With DFT (PBE), we obtain for Ba2TiMoO6 (Fm-3m) a lattice parameter a of 8.097 angstrom, a volumetric mass density of 6.437 g/cm3 and a mean NN distance of 2.187 angstrom.

Calculations on HgGeSb2 (R3m) (+0.8% [0001] uniaxial strain) with DFT (PBEsol) yield a lattice parameter a of 4.484 angstrom, a c of 21.86 angstrom, a volumetric mass density of 6.762 g/cm3, a mean NN distance of 2.690 angstrom, a min. Sb–1NN distance of 2.633 angstrom and a longest Sb bond length in the first coordination shell of 2.822 angstrom.

With DFT (PBEsol), we obtain for Mn3Sn (I4/mmm) (biaxially strained by +3.6% in the (001) plane) a lattice parameter a of 4.002 angstrom, a c of 7.024 angstrom, a volumetric mass density of 8.370 g/cm3, a mean NN distance of 2.662 angstrom, a min. Sn–1NN distance of 2.662 angstrom and a longest Sn bond length in the first coordination shell of 2.830 angstrom.

With DFT (PBEsol), we obtain for tetragonal WSi2 (I4/mmm) a lattice parameter a of 3.204 angstrom, a c of 7.819 angstrom, a volumetric mass density of 9.929 g/cm3, a mean NN distance of 2.595 angstrom and a shortest W–X distance (X any atom) of 2.609 angstrom. Measurements on WSi2 (I4/mmm) find a = 3.212, c = 7.835 Å (MoSi2 type) and a density of 9.87 g/cm³ (tetragonal, theoretical density).

Calculations on TaWS4 (P-6m2) with PBE+D3(BJ) yield a lattice parameter a of 3.228 angstrom, a c of 12.02 angstrom, a volumetric mass density of 7.546 g/cm3 and a mean NN distance of 2.437 angstrom.

Calculations on Mn5Fe5B4Si2 (Cm) (biaxially strained by -3% in the (001) plane) with DFT (PBEsol) yield a lattice parameter a of 7.529 angstrom, a lattice parameter b of 9.818 angstrom, a c of 5.474 angstrom, a volumetric mass density of 7.400 g/cm3, a mean NN distance of 2.071 angstrom and a min. Fe–1NN distance of 2.068 angstrom.

With DFT (PBEsol), we obtain for C54 TiSi2 (Fddd) (at 6 GPa) a lattice parameter a of 4.702 angstrom, a lattice parameter b of 8.064 angstrom, a c of 8.417 angstrom, a volumetric mass density of 4.330 g/cm3, a mean NN distance of 2.497 angstrom and a min. Si–1NN distance of 2.491 angstrom. When TiSi2 (Fddd) is measured, a = 4.8, b = 8.268, c = 8.552 Å (diffraction, on the paper's own axes). When TiSi2 (Fddd) at ambient pressure is measured, the density is 4.1 g/cm³.

Calculations on HfMo2N3 (P-6m2) with DFT (PBEsol) yield a lattice parameter a of 2.904 angstrom, a c of 17.05 angstrom, a volumetric mass density of 11.00 g/cm3 and a mean NN distance of 2.188 angstrom.